LiSbS2 (space group C2/c), +0.8% uniaxial strain along [010]; PBEsol; lattice constant a: 7.583 Å; lattice constant b: 7.668 Å; lattice constant c: 6.642 Å; density: 4.033 g/cm³; mean distance to the nearest neighbour: 2.595 Å; mean transverse strain: -0.127 % [observed: LiSbS2 (C2/c): a = 8.021, b = 7.924, c = 6.699 Å (293 K, powder X-ray diffraction, on the paper's own axes)]
L12 LaTl3; SCAN; theoretical band gap: 0.00 eV [observed: band gap = 0 eV (AuCu3 type, a metal, no gap)]
InAuO (space group P4/mmm); PBEsol; volume: 17.1 Å³ per atom
CaCO3 (space group R3m); PBE; density: 2.784 g/cm³; mean distance to the nearest neighbour: 1.515 Å; lattice constant a: 5.021 Å; lattice constant c: 8.204 Å; mean distance from the Ca site to its 9 nearest neighbours: 2.592 Å [observed: CaCO3 (calcite, R-3c): density = 2.72 g/cm³]
Au2ZnSnTe4 (space group I-42m), +1.12% shear strain between [110] and [001]; PBEsol+D3; density of states at the Fermi level: 0.212 states/eV per atom
Co (space group Fm-3m); r2SCAN+rVV10; density of states within about 0.2 eV of the Fermi level: 0.644 states/eV per atom; mean Fermi velocity: 5.473 10⁵ m/s; spin polarisation near the Fermi level: -60.51 %; shear modulus (Hill average): 115.1 GPa; Young's modulus (Hill average): 294.7 GPa; elastic constant C11: 303.9 GPa [observed: Young's modulus = 199.7 GPa (β (fcc), 298 K), C11 = 225 GPa (298 K); Co (P63/mmc): shear modulus = 77.5 GPa (0 K)]
ScRh6C2S2 (space group Pm); PET-OMAD-S (machine-learned potential) (remark: without LO-TO splitting); highest zone-center phonon frequency: 703 cm⁻¹
ordered HgSe0.25Te0.75 (space group P3m1); PBEsol; density: 7.900 g/cm³; mean distance to the nearest neighbour: 2.761 Å; lattice constant a: 4.542 Å; lattice constant c: 14.88 Å; mean distance from the Hg site to its 4 nearest neighbours: 2.785 Å
B2 MgAg (space group Pm-3m), +3% uniaxial strain along [110], other dimensions held; PBE; density of states within about 0.2 eV of the Fermi level: 0.288 states/eV per atom; mean Fermi velocity: 12.56 10⁵ m/s; energy relative to the unstrained cell: 6.031 meV/atom; uniaxial stress, positive in tension: 3.318 GPa
MgIrP2 (space group R3m); revPBE; density of states within about 0.2 eV of the Fermi level: 0.492 states/eV per atom; mean Fermi velocity: 5.045 10⁵ m/s
CoSbO4 (space group I-4m2), +0.8% biaxial strain in the (100) plane; PBE; lattice constant c: 9.415 Å; density: 5.594 g/cm³; mean distance to the nearest neighbour: 1.947 Å; shortest distance from Co to its first shell of neighbours: 1.900 Å; longest distance from Co to its first shell of neighbours: 2.006 Å; strain normal to the (100) plane: -0.352 %
LaYGa2O6 (space group R32), at 15 GPa; LDA; hole mass (harmonic mean over directions): 1.513 m_e